We ran PBE on AlN (space group Fm-3m) and found that its volume is 8 Å³/atom. Experiment gives AlN (P63mc) a volume of 10.43 Å³/atom (diffraction).
We ran PBEsol on InGa₂P₃ (indium gallium phosphide) (space group Cm, monoclinic) (ε_[100] = +1.5%, uniaxial) and found that its electron effective mass is 0.11 m_e.
When Zn₇GeO₈ (space group Cm, monoclinic) is calculated with HSE06@PBE, the computed band gap is 1.3 eV.
We ran r2SCAN on NaCuS (space group P4/nmm) (+3% biaxial strain in the (001) plane) and found that its lowest optical phonon at the zone centre (negative if imaginary) is 61.29 cm⁻¹.
We ran PBEsol on ordered Ge₀.₅Sn₀.₅S₀.₇₅Se₀.₂₅ (space group Pm, monoclinic) (at p = 2 GPa) and found that its longest distance from S to its first shell of neighbours is 2.999 Å and its change in volume is -4.022 %.
We ran PBEsol on A7 antimony ((11-20) biaxial strain, ε_∥ = +2.25%, ε_⊥ = 0) and found that its mean in-plane stress, positive in tension is 2.103 GPa.
When TiNbC (titanium niobium carbide) (space group R3m, rhombohedral) is calculated with WC, the density of states within about 0.2 eV of the Fermi level is 0.734 states/eV per atom and the mean Fermi velocity is 3.313 10⁵ m/s.
We ran PBE on ordered PtGe₀.₃₇₅Si₀.₆₂₅ (space group Pm, monoclinic) ((001) biaxial strain, ε_∥ = +1%, ε_⊥ = 0) and found that its mean distance to the nearest neighbour is 2.455 Å, its shortest distance from Si to its first shell of neighbours is 2.413 Å and its longest distance from Si to its first shell of neighbours is 2.994 Å.
When ordered GaSb₀.₂₅As₀.₅P₀.₂₅ (space group P-42m, tetragonal) (+3% isotropic strain within the (001) plane) is calculated with GFN1-xTB (tight binding), the volume is 25 Å³/atom.
We ran r2SCAN on ZrSiN₂O (space group P2₁, monoclinic) and found that its formation energy is -2.0 eV/atom.
We ran AM05 on barium germanate (space group Amm2, orthorhombic) and found that its bulk modulus is 67 GPa.
We ran mBJ on Ti₅SiN₈ (space group F-43m, cubic) (-1% isotropic strain within the (001) plane) and found that its hole mass (harmonic mean over directions) is 0.818 m_e.
We ran PBE on Cd₃AlGaSnO₈ (space group Cm, monoclinic) ((010) biaxial strain, ε_∥ = +2%, ε_⊥ = 0) and found that its mean distance to the nearest neighbour is 2.051 Å, its shortest distance from Al to its first shell of neighbours is 1.926 Å and its longest distance from Al to its first shell of neighbours is 1.961 Å.
We ran SevenNet-0 (machine-learned potential) on intermetallic RuFe (space group R-3m, rhombohedral) (remark: not the ground state) and found that its volume is 12 Å³/atom.
We ran PET-OMat-S (machine-learned potential) on Ru3RhCo2Al6 (space group Cm) and found that its volume is 13 Å³/atom.
We ran PBEsol on intermetallic Au₅Ga (space group R32, rhombohedral) (+1% isotropic strain within the (11-20) plane) (remark: doubtful) and found that its energy relative to the unstrained cell is 1.080 meV/atom.
We ran PBEsol on PtNi₃Si₄ (platinum nickel silicide) (space group Cmmm, orthorhombic) and found that its formation energy is -0.4 eV/atom.
We ran r2SCAN on Ba₃LaMn₂O₈ (barium lanthanum manganese oxide) (space group Amm2, orthorhombic) and found that its magnetic moment is 0.5 μB/atom.
We ran PET-MAD-S 1.6 (machine-learned potential) on MgGa₂GeN₄ (space group Pmm2, orthorhombic) (+2% isotropic strain within the (001) plane) and found that its energy relative to the unstrained cell is 6.413 meV/atom and its mean in-plane stress, positive in tension is 4.300 GPa.
When L12 WCo₃ is calculated with r2SCAN, the volume is 11 Å³/atom. Experiment gives WCo3 (P63/mmc) a volume of 11.69 Å³/atom (diffraction).
We ran r²SCAN+rVV10 on Ga₂ScBN₄ (space group P3m1, trigonal) (lattice parameters set to Ga₂AlBN₄ values) and found that its electron effective mass is 0.58 m_e.
When Al₃PAs₂ (space group P3m1, trigonal) ((0001) biaxial strain, ε_∥ = +2.4%, ε_⊥ = 0) is calculated with PBEsol, the lowest optical phonon at the zone centre (negative if imaginary) is 68.29 cm⁻¹ and the mean electronic relative permittivity is 9.374.
We ran r2SCAN on ordered Mg₀.₂Cd₀.₂Hg₀.₆S (space group Imm2, orthorhombic) (remark: without LO-TO splitting) and found that its highest zone-center phonon is 347 cm-1.
We ran HSE06 on In₂AlSb₂As (space group Imm2, orthorhombic) and found that its computed smallest direct gap is 0.728 eV.
We ran AM05 on Ba₂SrTi₃O₉ (barium strontium titanium oxide) (space group P4mm, tetragonal) ((100) biaxial strain, ε_∥ = +1.5%, ε_⊥ = 0) and found that its computed band gap is 1.7 eV.
When TiCrCo₂B₂ (titanium chromium cobalt boride) (space group P-62m, hexagonal) is calculated with PBE, the largest spin moment on one atom is 0.610 μB.
When ordered In₀.₅Ga₀.₅AlO₃ (space group R3, rhombohedral) (at p = 6 GPa) is calculated with WC, the volume is 10 Å³/atom.
When an isolated sheet of ordered WTe₁.₅S₀.₅ is calculated with HSE06@PBE (remark: doubtful), the ionization potential is 4.7 eV.
When LuGaAl₂O₆ (lutetium gallium aluminum oxide) (space group R3, rhombohedral) is calculated with PBE, the density is 6.421 g/cm³, the mean distance to the nearest neighbour is 1.933 Å, the lattice constant a is 5.065 Å, the lattice constant c is 13.78 Å and the mean distance from the Lu site to its 6 nearest neighbours is 2.217 Å.
We ran PBE on bismuth sodium titanate (space group C2/m, monoclinic) (remark: without LO-TO splitting) and found that its highest zone-center phonon is 829 cm-1.
When vacancy-ordered double perovskite cesium hafnium iodide is calculated with r2SCAN, the lowest optical phonon at the zone centre (negative if imaginary) is 15.50 cm⁻¹, the mean electronic relative permittivity is 3.780, the long-wavelength refractive index (mean over directions) is 1.944 and the birefringence (extraordinary less ordinary index) is 0.000.
When tetragonal NbRu (ε_[110] = +2.4%, uniaxial) is calculated with PBEsol, the volume is 16 Å³/atom. In the lab, unstrained NbRu (P4/mmm) shows a volume of 15.21 Å³/atom (diffraction).